crystal  symmetry  case  measured  method  result
Cu2Co  P-3m1, No. 164  double counting: fixed, kelvin: 600  -  PBEsol+DMFT at 600 K with a fixed double counting, paramagnetic  band gap of the paramagnetic state from DMFT 0.0 eV; m*/m_band (DMFT) 2.0; Sommerfeld coefficient γ per formula unit from DMFT 16.1 mJ/(mol K²); largest PM-state long-lived site magnetic moment along one axis calculated with DMFT 0.8 Bohr magnetons; largest instantaneous local magnetic moment along one axis from DMFT 1.61 Bohr magnetons
NiCs4O2Br3  P2_1/m, No. 11  double counting: following, kelvin: 600  -  PBEsol+DMFT at 600 K, paramagnetic  band gap of the paramagnetic state from DMFT 1.7 eV; largest PM-state long-lived site magnetic moment along one axis calculated with DMFT 1.1 Bohr magnetons; largest instantaneous local magnetic moment along one axis from DMFT 1.35 Bohr magnetons
NbMnCl6  P312, No. 149  u: 6.0, double counting: following, kelvin: 600  -  PBEsol+DMFT at 600 K with U = 6 eV, paramagnetic  band gap of the paramagnetic state from DMFT 0.4 eV; largest PM-state long-lived site magnetic moment along one axis calculated with DMFT 4.8 Bohr magnetons; largest instantaneous local magnetic moment along one axis from DMFT 4.85 Bohr magnetons
Ti2CsPo2O  P4/mmm, No. 123  double counting: fixed, kelvin: 600  -  PBEsol+DMFT at 600 K with a fixed double counting, paramagnetic  band gap of the paramagnetic state from DMFT 0.0 eV; m*/m_band (DMFT) 1.5; Sommerfeld coefficient γ per formula unit from DMFT 11.3 mJ/(mol K²); largest PM-state long-lived site magnetic moment along one axis calculated with DMFT 0.4 Bohr magnetons; largest instantaneous local magnetic moment along one axis from DMFT 1.59 Bohr magnetons
NiV3S6  P-1  double counting: fixed, kelvin: 600  -  PBEsol+DMFT at 600 K with a fixed double counting, paramagnetic  band gap of the paramagnetic state from DMFT 0.0 eV; m*/m_band (DMFT) 1.9; Sommerfeld coefficient γ per formula unit from DMFT 43.8 mJ/(mol K²); largest PM-state long-lived site magnetic moment along one axis calculated with DMFT 0.8 Bohr magnetons; largest instantaneous local magnetic moment along one axis from DMFT 1.99 Bohr magnetons
AgLi2F4  P2_1/c, No. 14  double counting: following, kelvin: 600  -  PBEsol+DMFT at 600 K, paramagnetic  band gap of the paramagnetic state from DMFT 3.7 eV; largest PM-state long-lived site magnetic moment along one axis calculated with DMFT 0.9 Bohr magnetons; largest instantaneous local magnetic moment along one axis from DMFT 0.95 Bohr magnetons
AlFe4Si8  P4/mmm, No. 123  double counting: fixed, kelvin: 600  -  PBEsol+DMFT at 600 K with a fixed double counting, paramagnetic  band gap of the paramagnetic state from DMFT 0.0 eV; m*/m_band (DMFT) 1.2; Sommerfeld coefficient γ per formula unit from DMFT 7.9 mJ/(mol K²); largest PM-state long-lived site magnetic moment along one axis calculated with DMFT 0.1 Bohr magnetons; largest instantaneous local magnetic moment along one axis from DMFT 1.58 Bohr magnetons
TcMnO3  R3c, No. 161  double counting: following, kelvin: 600  -  PBEsol+DMFT at 600 K, paramagnetic  band gap of the paramagnetic state from DMFT 1.6 eV; largest PM-state long-lived site magnetic moment along one axis calculated with DMFT 4.8 Bohr magnetons; largest instantaneous local magnetic moment along one axis from DMFT 4.84 Bohr magnetons
ZnMn2Se4  Fd-3m  double counting: fixed, kelvin: 600  -  PBEsol+DMFT at 600 K with a fixed double counting, paramagnetic  band gap of the paramagnetic state from DMFT 0.0 eV; largest PM-state long-lived site magnetic moment along one axis calculated with DMFT 3.9 Bohr magnetons; largest instantaneous local magnetic moment along one axis from DMFT 4.05 Bohr magnetons
Ba2BiFeO6  Fm-3m  double counting: following, kelvin: 600  -  PBEsol+DMFT at 600 K, paramagnetic  band gap of the paramagnetic state from DMFT 0.4 eV; largest PM-state long-lived site magnetic moment along one axis calculated with DMFT 4.6 Bohr magnetons; largest instantaneous local magnetic moment along one axis from DMFT 4.61 Bohr magnetons
double perovskite WMnBa2O6  Fm-3m, No. 225  double counting: following, kelvin: 600  -  PBEsol+DMFT at 600 K, paramagnetic  band gap of the paramagnetic state from DMFT 2.5 eV; largest PM-state long-lived site magnetic moment along one axis calculated with DMFT 4.8 Bohr magnetons; largest instantaneous local magnetic moment along one axis from DMFT 4.82 Bohr magnetons
CoFeF6  P21/c  double counting: following, kelvin: 600  -  PBEsol+DMFT at 600 K, paramagnetic  band gap of the paramagnetic state from DMFT 4.9 eV; largest PM-state long-lived site magnetic moment along one axis calculated with DMFT 4.8 Bohr magnetons; largest instantaneous local magnetic moment along one axis from DMFT 4.82 Bohr magnetons
V2P  Pmmn, No. 59  double counting: fixed, kelvin: 600  -  PBEsol+DMFT at 600 K with a fixed double counting, paramagnetic  band gap of the paramagnetic state from DMFT 0.0 eV; m*/m_band (DMFT) 1.5; Sommerfeld coefficient γ per formula unit from DMFT 11.5 mJ/(mol K²); largest PM-state long-lived site magnetic moment along one axis calculated with DMFT 0.6 Bohr magnetons; largest instantaneous local magnetic moment along one axis from DMFT 1.95 Bohr magnetons
Ni3Sr2  P-3m1, No. 164  double counting: fixed, kelvin: 600  -  PBEsol+DMFT at 600 K with a fixed double counting, paramagnetic  band gap of the paramagnetic state from DMFT 0.0 eV; m*/m_band (DMFT) 1.5; Sommerfeld coefficient γ per formula unit from DMFT 13.3 mJ/(mol K²); largest PM-state long-lived site magnetic moment along one axis calculated with DMFT 0.1 Bohr magnetons; largest instantaneous local magnetic moment along one axis from DMFT 0.98 Bohr magnetons
CrSiO4H  Pm, No. 6  double counting: following, kelvin: 600  -  PBEsol+DMFT at 600 K, paramagnetic  band gap of the paramagnetic state from DMFT 2.8 eV; largest PM-state long-lived site magnetic moment along one axis calculated with DMFT 2.9 Bohr magnetons; largest instantaneous local magnetic moment along one axis from DMFT 3.07 Bohr magnetons
Al8NiFe4  I4/mmm, No. 139  u: 8.5, double counting: fixed, kelvin: 600  -  PBEsol+DMFT at 600 K with U = 8.5 eV and a fixed double counting, paramagnetic  band gap of the paramagnetic state from DMFT 0.0 eV; m*/m_band (DMFT) 1.3; Sommerfeld coefficient γ per formula unit from DMFT 6.1 mJ/(mol K²); largest PM-state long-lived site magnetic moment along one axis calculated with DMFT 0.1 Bohr magnetons; largest instantaneous local magnetic moment along one axis from DMFT 1.61 Bohr magnetons
CuAl2-type FeGe2  -  double counting: fixed, kelvin: 600  FeGe2 (I4/mcm): band gap = 0 eV (metallic, no gap)  PBEsol+DMFT at 600 K with a fixed double counting, paramagnetic  band gap of the paramagnetic state from DMFT 0.0 eV; m*/m_band (DMFT) 2.6; Sommerfeld coefficient γ per formula unit from DMFT 32.7 mJ/(mol K²); largest PM-state long-lived site magnetic moment along one axis calculated with DMFT 0.9 Bohr magnetons; largest instantaneous local magnetic moment along one axis from DMFT 1.90 Bohr magnetons
RbCuCl3  I4/mcm  double counting: following, kelvin: 600  -  PBEsol+DMFT at 600 K, paramagnetic  band gap of the paramagnetic state from DMFT 0.0 eV; m*/m_band (DMFT) 1.1; Sommerfeld coefficient γ per formula unit from DMFT 2.2 mJ/(mol K²); largest PM-state long-lived site magnetic moment along one axis calculated with DMFT 0.0 Bohr magnetons; largest instantaneous local magnetic moment along one axis from DMFT 0.57 Bohr magnetons
Al4Fe8Th  I4/mmm, No. 139  double counting: fixed, kelvin: 600  -  PBEsol+DMFT at 600 K with a fixed double counting, paramagnetic  band gap of the paramagnetic state from DMFT 0.0 eV; m*/m_band (DMFT) 3.0; Sommerfeld coefficient γ per formula unit from DMFT 224.4 mJ/(mol K²); largest PM-state long-lived site magnetic moment along one axis calculated with DMFT 1.5 Bohr magnetons; largest instantaneous local magnetic moment along one axis from DMFT 2.21 Bohr magnetons
spinel Mn2MgO4  I4_1/amd, No. 141  double counting: following, kelvin: 600  -  PBEsol+DMFT at 600 K, paramagnetic  band gap of the paramagnetic state from DMFT 2.3 eV; largest PM-state long-lived site magnetic moment along one axis calculated with DMFT 3.9 Bohr magnetons; largest instantaneous local magnetic moment along one axis from DMFT 3.98 Bohr magnetons
tetragonal CoSe  P4/nmm, No. 129  double counting: fixed, kelvin: 600  -  PBEsol+DMFT at 600 K with a fixed double counting, paramagnetic  band gap of the paramagnetic state from DMFT 0.0 eV; m*/m_band (DMFT) 1.7; Sommerfeld coefficient γ per formula unit from DMFT 13.6 mJ/(mol K²); largest PM-state long-lived site magnetic moment along one axis calculated with DMFT 0.5 Bohr magnetons; largest instantaneous local magnetic moment along one axis from DMFT 1.61 Bohr magnetons
Al3Ni2Fe  P-3m1, No. 164  double counting: fixed, kelvin: 600  -  PBEsol+DMFT at 600 K with a fixed double counting, paramagnetic  band gap of the paramagnetic state from DMFT 0.0 eV; m*/m_band (DMFT) 1.8; Sommerfeld coefficient γ per formula unit from DMFT 15.9 mJ/(mol K²); largest PM-state long-lived site magnetic moment along one axis calculated with DMFT 0.7 Bohr magnetons; largest instantaneous local magnetic moment along one axis from DMFT 1.73 Bohr magnetons
KRhO3  Pm-3m  double counting: following, kelvin: 600  -  PBEsol+DMFT at 600 K, paramagnetic  band gap of the paramagnetic state from DMFT 0.0 eV; m*/m_band (DMFT) 1.4; Sommerfeld coefficient γ per formula unit from DMFT 29.6 mJ/(mol K²); largest PM-state long-lived site magnetic moment along one axis calculated with DMFT 0.6 Bohr magnetons; largest instantaneous local magnetic moment along one axis from DMFT 1.57 Bohr magnetons
V6NiGa  Pm-3  double counting: fixed, kelvin: 600  -  PBEsol+DMFT at 600 K with a fixed double counting, paramagnetic  band gap of the paramagnetic state from DMFT 0.0 eV; m*/m_band (DMFT) 1.4; Sommerfeld coefficient γ per formula unit from DMFT 59.1 mJ/(mol K²); largest PM-state long-lived site magnetic moment along one axis calculated with DMFT 0.4 Bohr magnetons; largest instantaneous local magnetic moment along one axis from DMFT 1.91 Bohr magnetons
CoWO4·H2O  C2/m  double counting: following, kelvin: 600  -  PBEsol+DMFT at 600 K, paramagnetic  band gap of the paramagnetic state from DMFT 1.8 eV; largest PM-state long-lived site magnetic moment along one axis calculated with DMFT 2.9 Bohr magnetons; largest instantaneous local magnetic moment along one axis from DMFT 2.89 Bohr magnetons
Mg2NiO2(BO3)  Pbam  j: 0.45, double counting: following, kelvin: 600  -  PBEsol+DMFT at 600 K with J = 0.45 eV, paramagnetic  band gap of the paramagnetic state from DMFT 0.4 eV; largest PM-state long-lived site magnetic moment along one axis calculated with DMFT 0.9 Bohr magnetons; largest instantaneous local magnetic moment along one axis from DMFT 1.25 Bohr magnetons
VTi5Sb2  P-4m2, No. 115  double counting: fixed, kelvin: 600  -  PBEsol+DMFT at 600 K with a fixed double counting, paramagnetic  band gap of the paramagnetic state from DMFT 0.0 eV; m*/m_band (DMFT) 1.4; Sommerfeld coefficient γ per formula unit from DMFT 51.0 mJ/(mol K²); largest PM-state long-lived site magnetic moment along one axis calculated with DMFT 1.0 Bohr magnetons; largest instantaneous local magnetic moment along one axis from DMFT 2.19 Bohr magnetons
Lu2Fe3Co  R-3m  double counting: fixed, kelvin: 600  -  PBEsol+DMFT at 600 K with a fixed double counting, paramagnetic  band gap of the paramagnetic state from DMFT 0.0 eV; m*/m_band (DMFT) 2.7; Sommerfeld coefficient γ per formula unit from DMFT 74.3 mJ/(mol K²); largest PM-state long-lived site magnetic moment along one axis calculated with DMFT 1.3 Bohr magnetons; largest instantaneous local magnetic moment along one axis from DMFT 2.17 Bohr magnetons
Co2TiGe  Fm-3m  double counting: fixed, kelvin: 600  -  PBEsol+DMFT at 600 K with a fixed double counting, paramagnetic  band gap of the paramagnetic state from DMFT 0.0 eV; m*/m_band (DMFT) 1.9; Sommerfeld coefficient γ per formula unit from DMFT 25.6 mJ/(mol K²); largest PM-state long-lived site magnetic moment along one axis calculated with DMFT 0.5 Bohr magnetons; largest instantaneous local magnetic moment along one axis from DMFT 1.57 Bohr magnetons
Li2Co3  P4/nmm  double counting: fixed, kelvin: 600  -  PBEsol+DMFT at 600 K with a fixed double counting, paramagnetic  band gap of the paramagnetic state from DMFT 0.0 eV; m*/m_band (DMFT) 3.2; Sommerfeld coefficient γ per formula unit from DMFT 121.8 mJ/(mol K²); largest PM-state long-lived site magnetic moment along one axis calculated with DMFT 1.2 Bohr magnetons; largest instantaneous local magnetic moment along one axis from DMFT 1.72 Bohr magnetons
FeTe  I-4m2, No. 119  u: 7.0, double counting: following, kelvin: 600  -  PBEsol+DMFT at 600 K with U = 7 eV, paramagnetic  band gap of the paramagnetic state from DMFT 1.6 eV; largest PM-state long-lived site magnetic moment along one axis calculated with DMFT 3.8 Bohr magnetons; largest instantaneous local magnetic moment along one axis from DMFT 3.82 Bohr magnetons
Rb3Co2O5  Cm  double counting: fixed, kelvin: 600  -  PBEsol+DMFT at 600 K with a fixed double counting, paramagnetic  band gap of the paramagnetic state from DMFT 0.0 eV; largest PM-state long-lived site magnetic moment along one axis calculated with DMFT 2.3 Bohr magnetons; largest instantaneous local magnetic moment along one axis from DMFT 2.59 Bohr magnetons